Computed values

formula; symmetry; case; experiment; method; remark; result
Fe3Cu3Sb2; P-4m2; -; -; MACE-MPA-0 (machine-learned potential); -; "G_H 46.16 GPa; modulus of elasticity (Hill average) 121.9 GPa; single-crystal elastic constant C11 163.2 GPa; single-crystal elastic constant C12 96.28 GPa; single-crystal elastic constant C13 83.67 GPa; single-crystal elastic constant C33 163.8 GPa"
HfTi₆N₇; C2/m; under uniaxial strain of -0.8% in the [001] direction; -; r2SCAN meta-GGA; -; "N(E) within ~0.4 eV of E_F 0.393 states/eV per atom; elastic strain energy 0.894 meV atom⁻¹; σ (uniaxial, tension positive) -3.377 GPa"
K₂Sn₂Si₂O₇; P3̄m1; -; -; SevenNet-0 (machine-learned potential); -; bulk elastic modulus 44 GPa
ScTaO₄; P4̄m2; -; -; DFT (PBE); -; V/N 11 Å3/atom
AuNiSn₂; P6̄m2; -; -; PET-OMat-S (machine-learned potential); -; formation energy per atom -0.2 eV atom⁻¹
Nb₂S₅; Pmmn; -; -; DFT-LDA; -; N(E) within ~0.4 eV of E_F 0.253 states/eV per atom
ScSbSeTe₂; -; two-dimensional (2D) nanosheet; -; DFT-LDA; doubtful; ionization potential 6.0 eV
ordered Ge₀.₇₅Si₀.₂₅; P4̄m2; -; -; r2SCAN meta-GGA; -; "single-crystal elastic constant C33 137.5 GPa; single-crystal elastic constant C44 71.14 GPa; Hill-averaged Poisson ratio 0.201; hardness (Vickers, empirical estimate) 8.898 GPa; longitudinal sound velocity v_l (polycrystalline) 5.840 km s⁻¹; transverse sound velocity v_t of the polycrystalline aggregate 3.575 km s⁻¹"
IrRh₂Co₉; P6̄2m; +2.25% equibiaxial strain in (0001); -; DFT (PBE); -; V/N 12 Å3/atom
Ta₂CrV₂N₅; P3m1; under uniaxial strain of +1% in the [0001] direction; -; DFT (PBEsol); -; average Poisson strain -0.183 %
NaAlSSe; R3m; -; -; revPBE+D3(BJ); -; V/N 25 Å3/atom
YHF; F4̄3m; under 12 GPa pressure; -; DFT (PBEsol); -; lowest Γ-point phonon frequency excluding acoustic modes (imaginary reported as negative) 369.5 cm^-1
Ge3Si3N8; R3; -; -; DFT-LDA; doubtful; hole effective mass (harmonic mean over directions) 1.465 m₀
TaNb₅N₆; P6̄m2; -; -; r2SCAN meta-GGA; -; V/N 11 Å3/atom
FeSbO₄; Cmmm; -; -; r2SCAN meta-GGA; -; V/N 11 Å3/atom
ordered Cu₃Sn₀.₅Ge₀.₅; Pmm2; under uniaxial strain of +1% in the [001] direction; -; DFT (PBE); -; "distance from Cu to its farthest first-shell neighbor 2.931 Å; average Poisson strain -0.386 %"
MnP-type FeP; Pnma; +3.38% shear strain between [010] and [001]; -; DFT (PBEsol); doubtful; N(E) within ~0.2 eV of E_F 0.272 states/eV per atom
Pt5S7Se3; P3m1; -0.8% uniaxial strain along [1-100]; -; rev-vdW-DF2; -; "length of lattice vector a 3.617 Å; length of lattice vector c 24.97 Å; density 8.391 g cm⁻³; average nearest-neighbor distance ⟨d_NN⟩ 2.436 Å; shortest S nearest-neighbour distance 2.409 Å; distance from S to its farthest first-shell neighbor 2.425 Å"
ordered Sb₂S₁.₅Se₁.₅; -; two-dimensional (2D) nanosheet, under an in-plane biaxial strain of +1%; -; r2SCAN meta-GGA; doubtful; CBM depth below vacuum 4.6 eV
ordered Hf₀.₅Zr₀.₅N; P6̄m2; -; -; r2SCAN meta-GGA; -; N(E) within ~0.2 eV of E_F 0.248 states/eV per atom
α-Li₃AlH₆; -; under uniaxial strain of +3% in the [0001] direction; unstrained Li3AlH6 (R-3): highest zone-centre phonon 1604 cm⁻¹ (Raman); DFT (PBEsol); without LO-TO splitting; highest optical phonon frequency at Γ 1611 cm^-1
CuO; -; two-dimensional (2D) nanosheet, keeping the SnO lattice; -; DFT-LDA; doubtful: it relaxed to a cell whose proportions differ from the given one's by over 8%; N(E) within ~0.2 eV of E_F 1.374 states/eV per atom
NbAs; I4₁md; -; band gap 0 eV (a metal, no gap); HSE03; doubtful: the step to a band edge, which was taken from another method's bands, may not hold here; calculated band gap 0.0 eV
brownmillerite-type Sr₂In₂O₅; -; under uniaxial strain of -2% in the [001] direction; -; WC; -; calculated band gap 0.9 eV
Sc2GaAlO6; Cm; -; -; DFT (PBEsol); -; calculated band gap 3.9 eV
VHfS₂Se₂; -; two-dimensional (2D) nanosheet; -; DFT (PBEsol); -; total magnetic moment per atom 0.2 μB per atom
WS₂; P6₃/mmc; -; -; r2SCAN+D3(BJ)-ATM; -; static k value 11
HfSi₃O₈; P2/m; keeping the GeSi₃O₈ lattice; -; r2SCAN meta-GGA; -; hole effective mass (harmonic mean over directions) 1.505 m₀
ordered Ge₀.₈₇₅Si₀.₁₂₅; P3m1; under uniaxial strain of -0.75% in the [112̄0] direction; -; PET-OMAD-S (machine-learned potential); without LO-TO splitting; highest optical phonon frequency at Γ 383 cm^-1
HfZrSe₃Te; P3m1; -; -; r2SCAN+rVV10; doubtful: it includes the strain energy of another functional's geometry; formation energy per atom -1.4 eV atom⁻¹
Cs₂FeAsI; Ima2; -; -; DFT-LDA; -; max. atomic spin moment m_s 1.855 Bohr magnetons
KHF₂; I4/mcm; +1.2% equibiaxial strain in (110); unstrained KHF2 (I4/mcm): volume 13.68 Å³/atom (diffraction); DFT-LDA; -; V/N 12 Å3/atom